Crystal  Space group  Case  measured  Theory  Remark  Result
ordered Sn<sub>0.5</sub>Ge<sub>0.25</sub>Si<sub>0.25</sub>  Pmm2, #25  -  -  PBE  -  lattice constant a 4.287 Å; lattice constant b 4.342 Å; lattice constant c 6.183 Å; density 4.880 g/cm³; mean distance to the nearest neighbour 2.586 Å
HfS<sub>2</sub>  -  two-dimensional (2D) nanosheet  -  r2SCAN  -  calculated band gap 1.70 eV
Sc<sub>3</sub>YB<sub>2</sub>N<sub>6</sub>  Cm, #8  biaxial ε<sub>∥</sub> = -2%, (100) plane  -  PBEsol  doubtful  hole mass (harmonic mean over directions) 1.476 m_e
rhombohedral LaFeO<sub>3</sub>  -  alternating spin-up and spin-down (0001) planes  LaFeO3 (orthorhombic perovskite, Pnma): ordered moment = 3.9 μB (for Fe)  WC  -  largest spin moment on one atom 3.670 μB
Ta<sub>3</sub>AlC<sub>2</sub> MAX phase  -  biaxial ε<sub>∥</sub> = +1.5%, (10-10) plane  unstrained Ta3AlC2 (P63/mmc): a = 3.1, c = 19.2 Å (293 K, diffraction), density = 12.2 g/cm³ (theoretical density from lattice parameters)  PBEsol  -  lattice constant c 19.43 Å; density 12.30 g/cm³; mean distance to the nearest neighbour 2.299 Å; shortest distance from Al to its first shell of neighbours 2.887 Å; longest distance from Al to its first shell of neighbours 3.122 Å; strain normal to the (10-10) plane -0.776 %
NbMoCo<sub>6</sub>  P-6m2, #187  -  -  PBE  -  formation energy -0.13 eV/atom
MoBC  P-6m2  -  -  revPBE  -  calculated band gap 0.00 eV
GaP  -  biaxial ε<sub>∥</sub> = -1%, (001) plane  unstrained GaP (zincblende, F-43m): static permittivity = 11.1 (300 K)  PBE  -  static dielectric constant 12.8